Q: What does r2SCAN+SOC give for CdHgSTe in P3m1?
A: The formation energy per atom is -0.38 eV/atom.

Task: estimate the PBEsol result for Cd<sub>2</sub>ZnTe<sub>3</sub> in No. 44 (uniaxially strained by -0.75% along [001]).
Answer: volume 31.9 Å³ per atom

Q: What does PBE0 give for alpha-Zn<sub>3</sub>V<sub>2</sub>O<sub>8</sub> (+2.4% isotropic strain within the (100) plane)?
A: The computed E<sub>g</sub> (direct) is 5.068 eV.
As measured, unstrained Zn3V2O8 (Cmce) has a band gap of 2.96 eV (powder, UV-vis absorption edge with integrating sphere).

Task: estimate the PBE+D3(BJ) result for W<sub>3</sub>MoSe<sub>8</sub> in No. 187 (-0.5% isotropic strain within the (0001) plane).
Answer: reciprocal of the direction-averaged inverse hole effective mass 0.910 m_e, E<sub>strain</sub> 0.767 meV/atom and average in-plane stress (tensile positive) -1.174 GPa

Q: What does WC give for SrHfSb<sub>2</sub>Te<sub>2</sub> in No. 99?
A: The formation energy per atom is -0.77 eV/atom.

Task: estimate the r2SCAN+rVV10 result for NbW<sub>3</sub>S<sub>8</sub> in No. 44.
Answer: mean density of states in a window of roughly ±0.4 eV centred on E<sub>F</sub> 0.217 states/eV per atom

Task: estimate the PBE result for IrCo in No. 166.
Answer: mean density of states in a window of roughly ±0.4 eV centred on E<sub>F</sub> 1.236 states/eV per atom and highest spin moment of any atom 1.408 μ_B

Task: estimate the RPBE result for Rb<sub>2</sub>Se<sub>3</sub> in No. 36 (uniaxially strained by -1.5% along [010]).
Answer: m<sub>e</sub>* 0.47 m_e

Q: What does PBE give for alpha-Zr in No. 194 (uniaxially strained by +1% along [0001])?
A: The mean density of states in a window of roughly ±0.2 eV centred on E<sub>F</sub> is 1.048 states/eV per atom, the average v<sub>F</sub> is 2.835 10⁵ m/s, the E<sub>strain</sub> is 0.712 meV/atom and the uniaxial stress (tension positive) is 1.142 GPa.

Q: What does PET-OMAD-S (machine-learned potential) give for InGa<sub>3</sub>O<sub>6</sub> in No. 146 (-1.6% isotropic strain within the (0001) plane)?
A: The volume is 10.2 Å³ per atom.

Q: What does LDA give for LiPdAl<sub>2</sub> in No. 225 (remark: without LO-TO splitting)?
A: The highest phonon wavenumber at q = 0 (without LO–TO splitting) is 451 1/cm.

Task: estimate the PBEsol result for a two-dimensional crystal of GeSe.
Answer: computed E<sub>g</sub> (direct) 0.887 eV

Q: What does r2SCAN give for BaAl<sub>2</sub> in No. 227?
A: The mean density of states in a window of roughly ±0.2 eV centred on E<sub>F</sub> is 0.518 states/eV per atom, the polycrystalline shear modulus in the Voigt-Reuss-Hill approximation is 32.65 GPa, the VRH Young's modulus is 78.45 GPa, the elastic constant C<sub>11</sub> is 86.42 GPa, the elastic constant C<sub>12</sub> is 22.45 GPa and the elastic constant C<sub>44</sub> is 33.11 GPa.

Q: What does r2SCAN give for HfTiSn<sub>2</sub>S<sub>8</sub> in No. 12 (shear strain of +1.5% between the [100] and [010] directions)?
A: The E<sub>strain</sub> is 0.516 meV/atom and the σ<sub>shear</sub> is 0.484 GPa.

Q: What does r2SCAN give for Sc<sub>2</sub>GaAlO<sub>6</sub> in No. 8 (uniaxially strained by -3% along [010])?
A: The volume is 10.8 Å³ per atom.

Task: estimate the LDA result for HfWN<sub>2</sub> in No. 187 (remark: without LO-TO splitting).
Answer: highest phonon wavenumber at q = 0 (without LO–TO splitting) 598 1/cm